Calculated properties

We ran MEAM (force field) on CoCu3 (space group #47) (under biaxial strain of +1% in the (001) plane) and found that its volume per atom is 12 Å³/atom.
We ran DFT-PBE on WCoAl2 (space group P4/mmm) and found that its ΔHf is -0.2 eV per atom.
We ran DFT-PBE on Sn2GeSiO8 (space group #156) and found that its harmonic average of the effective mass of holes over crystal directions is 2.325 m0.
When Lu2CdS4 thiospinel is calculated with HSE06@PBE, the calculated band gap is 2.2 eV. In the lab, Lu2CdS4 (Fd-3m) shows a band gap of 2.5 eV (powder, 300 K, optical).
We ran DFT-PBE on NiGaZn2 (space group #123) (under biaxial strain of +0.5% in the (001) plane) and found that its mean density of states in a window of roughly ±0.2 eV centred on EF is 0.391 states/eV per atom and its mean in-plane stress σ∥ (positive = tensile) is 0.587 GPa.
When FePtAs (space group #189) (under biaxial strain of -2.4% in the (0001) plane) is calculated with PET-OMat-S (machine-learned potential), the strain energy Es is 11.14 meV atom⁻¹ and the mean in-plane stress σ∥ (positive = tensile) is -4.839 GPa.
When Sn2HfRuO6 (space group #225) is calculated with MACE-MPA-0 (machine-learned potential), the wavenumber of the lowest-lying optical phonon at the Brillouin zone centre (negative if imaginary) is -156.8 cm^-1.
When AuHg (space group #194) is calculated with PBE+D3(BJ), the mean density of states in a window of roughly ±0.2 eV centred on EF is 0.240 states/eV per atom and the Fermi velocity averaged over the Fermi surface is 11.57 10⁵ m/s.
When hcp Cd (space group #194) is calculated with DFT-PBEsol, the volume per atom is 21 Å³/atom. When it is measured, the volume is 21.59 Å³/atom (diffraction).
We ran RPBE on Hf2NbO6 (space group #164) (uniaxial strain ε = +1.5% along [1-100]) and found that its mean density of states in a window of roughly ±0.2 eV centred on EF is 0.688 states/eV per atom.
We ran DFT-PBEsol on AgIrCo2 (space group #123) (remark: without LO-TO splitting) and found that its maximum zone-center phonon frequency (no LO-TO splitting) is 243 cm^-1.
We ran AM05 on Na2TaNbO6 (space group #146) (remark: doubtful) and found that its harmonic average of the effective mass of holes over crystal directions is 4.739 m0.
We ran DFT-r2SCAN on Ag3YBr6 (space group #225) and found that its ΔHf is -0.9 eV per atom.
We ran DFT-PBEsol on ordered Ge0.25Si0.75 (space group #156) (uniaxial strain ε = -1.6% along [0001]) and found that its strain energy Es is 3.257 meV atom⁻¹ and its uniaxial stress (tension positive) is -3.121 GPa.
When TiNb2N3 (space group #164) is calculated with DFT-PBEsol (remark: doubtful: the k-mesh, or the interpolation on it, may be too coarse), the mean density of states in a window of roughly ±0.2 eV centred on EF is 0.466 states/eV per atom.
When orthorhombic W2C is calculated with LAK, the mean density of states in a window of roughly ±0.4 eV centred on EF is 0.437 states/eV per atom.
When HfTiSi2 (space group P21/m) (+3% biaxial strain in the (100) plane) is calculated with DFT-r2SCAN, the calculated band gap is 0.0 eV.
When Dy2Mn17C3 (space group R-3m) is calculated with DFT-PBE, the unit-cell parameter a is 8.553 Å and the cell parameter along the c axis is 12.50 Å.
We ran DFT-r2SCAN on TiTaSiGe (space group Pmm2) (-2% uniaxial strain along [010]) and found that its d_max from Si to its first coordination shell is 2.724 Å and its strain averaged over the two transverse directions is 0.631 %.
We ran SevenNet-0 (machine-learned potential) on HfN (space group #194) and found that its volume per atom is 12 Å³/atom. When HfN (Fm-3m) is measured, the volume is 11.53 Å³/atom (diffraction).
When VSnS2Se2 (space group #156) (under biaxial strain of +1.6% in the (0001) plane) is calculated with r²SCAN+rVV10, the mean density of states in a window of roughly ±0.2 eV centred on EF is 0.388 states/eV per atom, the spin polarization ratio near the Fermi energy is 78.07 % and the largest on-site spin moment is 1.452 μB.
When hcp Cu (P = 3 GPa) is calculated with DFT-PBE, the calculated band gap is 0.0 eV. Experiment gives Cu (Fm-3m) at ambient pressure a band gap of 0 eV (a metal, no gap).
We ran DFT-r2SCAN on wurtzite ZnS and found that its volume per atom is 20 Å³/atom. In the lab, ZnS (P63mc) shows a volume of 19.81 Å³/atom (diffraction).
We ran DFT-r2SCAN on HfVSe4 (space group #7) and found that its magnetic moment is 0.2 Bohr magnetons per atom.